Ti₃TaAl₂C₂ in P3m1, no. 156 by OFR2 => E_f -0.8 eV per atom
Ta₂GaB in R3m, no. 160 by r²SCAN+rVV10 => electronic density of states near the Fermi level (within about 0.2 eV) 0.294 states/eV per atom, Fermi-surface average of vF 5.432 10⁵ m/s
GeH₃Cl (chlorogermane) in Cmc2₁, no. 36, pressurized to 4 GPa by rVV10 => lowest optical phonon frequency at Γ (imaginary shown as negative) 62.71 cm^-1
CsKBiF6 in P3m1 by DFT (LDA) (remark: doubtful: it relaxed to a cell whose proportions differ from the given one's by over 8%) => electronic density of states near the Fermi level (within about 0.2 eV) 0.477 states/eV per atom
R-niobium pentoxide in C2/m, no. 12, [001] axis strained uniaxially by -3% by HISS => atomic volume 13 Å³ per atom; vs measured: unstrained Nb2O5 (C2/m): volume 14.64 Å³/atom (diffraction)
Li₂Sr₂BrCl₅ in P1, no. 1, lattice parameters set to Li₂Ca₂BrCl₅ values by DFT-PBEsol => lowest optical phonon frequency at Γ (imaginary shown as negative) 72.24 cm^-1
Al₄C₂SSe in I4̄, no. 82 by revTPSS (remark: doubtful: it includes the strain energy of another functional's geometry) => E_f -0.6 eV per atom
VPd in P4/mmm, no. 123 by DFT-r2SCAN => E_f -0.2 eV per atom